formula	space group	case	measured	method	remark	result
Be3La2P4	P-6m2, hexagonal	-	-	PBE+D3	-	formation energy from the elements -0.59 eV per atom
zinc-blende SiGe	F-43m	-1% uniaxial strain along [111]	-	GFN1-xTB (tight binding)	doubtful: the gap is so narrow that the bands may be inverted	effective mass of electrons 0.31 m_e
TaMoSe4	Pmmn, orthorhombic	+1.5% biaxial strain in the (010) plane	-	PBE+D3(BJ)	-	average volume per atom 20.9 Å³/atom
PtSe	P42/mmc, tetragonal	on the lattice of PtS	-	PBEsol	-	lowest ω_opt(Γ) (< 0 if imaginary) 83.41 cm⁻¹
thortveitite-type Mg2As2O7	-	-2% biaxial strain in the (001) plane	unstrained Mg2As2O7 (C2/m): volume 11.77 Å³/atom (diffraction)	PBEsol	-	average volume per atom 11.8 Å³/atom
AlBNP	P-6m2, hexagonal	-4.5% uniaxial strain along [11-20]	-	LDA	-	average volume per atom 13.6 Å³/atom
Zn3SSe2	Imm2	-	-	PBE	-	unit cell dimension a 3.988 Å; b 11.97 Å; c-axis lattice parameter 5.634 Å; D_calc 4.769 g cm⁻³; mean distance to the closest neighbouring atom 2.402 Å
ordered K0.5Li0.5NbO3	R3, rhombohedral	-	-	PBEsol0	-	calculated lowest direct bandgap 4.832 eV
calcite CaCO3	R-3c	-	-	r2SCAN+rVV10	-	effective mass of electrons 1.72 m_e
Ca3Pb3Nb4S16	C2/m, monoclinic	-	-	PBEsol	-	average volume per atom 25.8 Å³/atom
Heusler Co2MnGa	-	+0.75% uniaxial strain along [110]	-	PBE	-	average volume per atom 11.7 Å³/atom
hexagonal ZnSe	-	+1% uniaxial strain along [0001], other dimensions held	-	PBEsol	-	strain energy 0.530 meV atom⁻¹; σ (uniaxial, tension positive) 1.179 GPa
CuPt-type In0.5Ga0.5As	-	-	-	PBEsol	-	unit cell dimension a 4.160 Å; c-axis lattice parameter 20.44 Å; D_calc 5.438 g cm⁻³; mean distance to the closest neighbouring atom 2.506 Å; shortest In–neighbor distance in the first coordination shell 2.587 Å; distance from indium to the furthest atom in its first coordination sphere 2.630 Å
NbZr2CN2	Immm	-	-	PET-OMat-S (machine-learned potential)	-	lowest ω_opt(Γ) (< 0 if imaginary) 157.3 cm⁻¹
YScInN3	P3m1	-	-	WC	-	calculated bandgap 1.12 eV
TaVO4	Cmmm	-	-	r2SCAN	-	near-Fermi-level density of states (DOS, window half-width ≈ 0.2 eV) 0.325 states/eV per atom; near-EF spin polarization 99.99 %; max. atomic spin moment ms 1.836 Bohr magnetons
VAsBr	-	ultrathin sheet, +3% biaxial strain in its plane	-	PBEsol	-	near-Fermi-level density of states (DOS, window half-width ≈ 0.2 eV) 0.861 states/eV per atom; near-EF spin polarization -35.89 %; max. atomic spin moment ms 0.397 Bohr magnetons; strain energy 15.59 meV atom⁻¹; average in-plane stress σ2D (+ tensile, − compressive) 2.557 N/m
Mg5In	P-62m, hexagonal	+1.5% uniaxial strain along [0001]	-	PBE	-	average lateral strain -0.473 %
PtNi4Al5	P4/mmm, tetragonal	-	-	PBE	-	average volume per atom 12.6 Å³/atom
BaCdNi4O8	Imm2, orthorhombic	-	-	r2SCAN	-	magnetic moment 0.00 Bohr magnetons per atom
TaS2	-	ultrathin sheet, +4% biaxial strain in its plane	-	r2SCAN	without LO-TO splitting	maximum zone-center phonon frequency (no LO-TO splitting) 388 cm⁻¹
AgAl	Pm	+1.5% biaxial strain in the (001) plane	unstrained AgAl (R-3m): volume 17.18 Å³/atom (diffraction)	r2SCAN	-	average volume per atom 16.7 Å³/atom
Pt5Ni3Ge2Si6	Pm	-	-	PBE	-	formation energy from the elements -0.54 eV per atom
LuNbO4	P21, monoclinic	-	-	PBEsol	-	formation energy from the elements -3.15 eV per atom
ordered AlTe0.25Se0.5S0.25	P3, trigonal	-1% biaxial strain in the (0001) plane	-	PBE+D3(BJ)	-	effective mass of electrons 0.49 m_e
Zn3InAlO6	R3m, rhombohedral	-1% uniaxial strain along [0001]	-	PBEsol	-	unit cell dimension a 3.260 Å; c-axis lattice parameter 40.87 Å; D_calc 5.746 g cm⁻³; mean distance to the closest neighbouring atom 1.943 Å; shortest Zn–neighbor distance in the first coordination shell 1.941 Å; distance from zinc to the furthest atom in its first coordination sphere 1.984 Å
Co3Fe	Pm-3m, cubic	-	-	LAK	-	near-Fermi-level density of states (DOS, window half-width ≈ 0.2 eV) 0.541 states/eV per atom; ⟨vF⟩ 4.472 10⁵ m/s; near-EF spin polarization -61.59 %; max. atomic spin moment ms 3.041 Bohr magnetons
LaTi2SbO6	Cm	at 4 GPa	-	PBE	-	near-Fermi-level density of states (DOS, window half-width ≈ 0.2 eV) 0.133 states/eV per atom
ZrC	F-43m	on the lattice of SnC	unstrained ZrC (Fm-3m): shear modulus 173 GPa (298 K), Young's modulus 400 GPa (ceramic, typical value)	PET-OMAD-S (machine-learned potential)	-	modulus of rigidity (Hill average) 42.23 GPa; E_VRH 116.0 GPa; elastic stiffness c11 190.5 GPa; elastic stiffness c12 134.1 GPa; elastic stiffness c44 55.32 GPa
GaIn2P2As	P3m1	-	-	HSE06	-	calculated lowest direct bandgap 1.413 eV
HfTaC2	R-3m, rhombohedral	-	-	SCAN	-	near-Fermi-level density of states (DOS, window half-width ≈ 0.2 eV) 0.273 states/eV per atom; ⟨vF⟩ 7.674 10⁵ m/s
CuSn4	Ccce, orthorhombic	-	-	vdW-DF	-	formation energy from the elements 0.13 eV per atom